First-principles data

Q: What does GW (G₀W₀@r2SCAN) give for CdInAsS in R3m?
A: The theoretical Eg is 1.04 eV.

Q: What does DFT (r2SCAN) give for CaNSr in R3m, #160?
A: The resistivity ρ at 300 K is 9.8 μΩ·cm.

Q: What does Boltzmann equation in PET-MAD, on a structure that the potential relaxed and DFT didn't give for Al2Ba2Ge2O12W in P312, #149 (temperature: 300)?
A: The orientationally averaged κph at T = 300 K from the BTE with MLIP force constants is 3.46 W/(m K), the average lattice thermal conductivity without isotope scattering at 300 K from the Boltzmann transport equation with a machine-learned interatomic potential is 3.50 W/(m K), the mean frequency-normalised phonon linewidth at 300 K from MLIP-based Boltzmann transport is 2.4 %, the ratio of coherences' conductivity κC to total lattice thermal conductivity at 300 K (Boltzmann equation, machine-learned force field) is 12 %, the Γ_4ph/Γ_total of heat-carrying modes (300 K, BTE, ML potential) is 6 % and the MFP below which phonons contribute 50% of κ_lat at 300 K (ML potential, BTE) is 10.0 nm.

Q: What does rev-vdW-DF2 give for niobium oxide dibromide in P-1, #2?
A: The mass per unit volume is 4.85 g/cm³ and the formation energy with respect to competing phases is -39 meV atom⁻¹.

Q: What does r2SCAN+rVV10 give for ordered Mg0.5Zn0.5As2 in F222, #22?
A: The magnetic moment is 0.00 μB/atom.

Task: estimate the an independent-particle absorption spectrum (r2SCAN+rVV10, shifted to HSE06's gap) result for I5KSn2 in I4/mcm, #140.
Answer: refractive-index anisotropy at 589 nm 0.215, refractive index at 589 nm 2.80 and theoretical absorption onset offset E_onset − Eg 0.42 eV

Task: estimate the PBEsol, Reuss's bound at 300 K result for niobium diboride in R-3m, #166.
Answer: PBEsol Reuss bulk modulus KR at 300 K 278 GPa

Task: estimate the r2SCAN+rVV10 result for rhombohedral Cr2Se3 in R-3.
Answer: mass per unit volume 5.63 g/cm³, formation energy with respect to competing phases -24 meV atom⁻¹, energy of cohesion 3.95 eV atom⁻¹ and density of states at the Fermi level 0.03 per eV per atom
Experiment gives Cr2Se3 (M (monoclinic, I2/m), C2/m) a density of 5.84 g/cm³ (X-ray density). Experiment gives Cr2Se3 (phase not stated) a cohesive energy of 3.47 eV per atom (heats of formation).

Task: estimate the hybrid DFT (HSE06) result for double perovskite MgO6Sr2Te in I4/m, #87.
Answer: theoretical Eg 4.72 eV

Q: What does r2SCAN+rVV10 give for Mo2S10Zr3 in P312, #149?
A: The magnetic moment is 0.00 μB/atom.

Task: estimate the hybrid DFT (HSE06) result for Cu3Rb3Sb2 in R-3m, #166.
Answer: magnetic moment 0.00 μB/atom

Q: What does DFT (r2SCAN) give for O4RbTlW in C2, #5?
A: The mass per unit volume is 6.20 g/cm³, the formation energy with respect to competing phases is -8 meV atom⁻¹ and the energy of cohesion is 5.24 eV atom⁻¹.

Q: What does hybrid DFT (HSE06) give for K2NaSbSe4 in I-42m?
A: The theoretical Eg is 2.27 eV.

Q: What does DFT (r2SCAN) give for Hg2O8Te2W in P-1, #2?
A: The theoretical smallest direct band-gap energy Eg,dir is 3.12 eV and the theoretical Eg (with SOC) is 3.11 eV.

Task: estimate the r2SCAN+rVV10 result for AlCs2LiP2 in Ibam, #72.
Answer: mass per unit volume 3.77 g/cm³, formation energy with respect to competing phases -59 meV atom⁻¹ and energy of cohesion 3.12 eV atom⁻¹

Q: What does r2SCAN+rVV10 give for Ba3AsN in P63/mmc?
A: The enthalpy of formation is -1.07 eV atom⁻¹.

Q: What does DFT (r2SCAN) give for calcium cyanamide in P6_3/mmc, #194?
A: The volume is 14.5 Å³/atom.
In experiments on CaCN2 (R-3m), the volume is 14.54 Å³/atom (diffraction).

Task: estimate the DFT (r2SCAN) result for IrTh in Cmcm, #63.
Answer: volume 23.4 Å³/atom

Task: estimate the r2SCAN+rVV10 result for lead(II) oxide in P2_1/c, #14.
Answer: volume 19.4 Å³/atom
When PbO (P4/nmm) is measured, the volume is 19.83 Å³/atom (295 K, diffraction).

Task: estimate the DFT (r2SCAN) result for cesium bismuth molybdate in Pccm, #49.
Answer: electron effective mass 1.30 m₀

Q: What does r2SCAN+rVV10 give for beta-lead tellurite?
A: The enthalpy of formation is -1.27 eV atom⁻¹.

Task: estimate the HSE06 (with PBE's spin-orbit coupling added) result for I6PbTe in R3, #146 (gap: HSE06, wavelength: 589, thickness: 500).
Answer: theoretical lowest direct gap minus fundamental gap (SOC included) 0.09 eV

Task: estimate the DFT (r2SCAN) result for AsGdP4 in P2_1/m, #11.
Answer: enthalpy of formation -0.62 eV atom⁻¹

Task: estimate the DFT-LDA result for wurtzite lithium chloride.
Answer: absorption length at 30.4 nm (TDDFT) 592.2 nm, absorption length at 58.4 nm (TDDFT) 15.2 nm, reflectivity at 30.4 nm (TDDFT) 0.16 %, reflectivity at 58.4 nm (TDDFT) 5.4 % and ratio of the absorption depth at 30.4 nm to that at 58.4 nm 39.0

Q: What does G0W0 with spin-orbit coupling give for matlockite-type bismuth oxybromide?
A: The theoretical Eg is 3.16 eV.
In experiments on BiOBr (P4/nmm), the band gap is 2.87 eV.

Task: estimate the r2SCAN, for the best-conducting or the mean polarisation result for Be4Cu3Ni in Im-3m, #229.
Answer: energy of the lowest-lying plasmon mode for the most conducting or the mean polarization 17.43 eV

Task: estimate the DFT (r2SCAN) result for sillenite-type bismuth silicon oxide.
Answer: volume 15.8 Å³/atom
As measured, it has a volume of 15.63 Å³/atom (diffraction).

Q: What does the Bethe-Salpeter equation (on r2SCAN's bands) give for cesium hexafluoroarsenate in R-3, #148 (gap: G0W0)?
A: The Eb^BSE (lowest singlet exciton) is 3.646 eV, the energy offset ΔE of the lowest optically bright exciton from the lowest singlet state is 1101 meV, the first bright exciton's total oscillator strength is 2.03 per nm³, the lowest bright exciton oscillator strength for optimally polarised light is 3.1 per nm³ and the exciton singlet–triplet splitting is 418.4 meV.

Task: estimate the phonons alone in r2SCAN, at 300 K result for D022-TiGa3 in I4/mmm.
Answer: electron λ_mfp (300 K, r2SCAN) 12.7 nm

Task: estimate the DFT (r2SCAN) result for AuLi2PS4 in C2, #5.
Answer: magnetic moment 0.00 μB/atom

Q: What does r2SCAN+rVV10 give for beryllium azide in P4_2/m, #84?
A: The magnetic moment is 0.00 μB/atom.

Task: estimate the DFT (r2SCAN) result for C3UZr2 in Immm, #71.
Answer: magnetic moment 0.00 μB/atom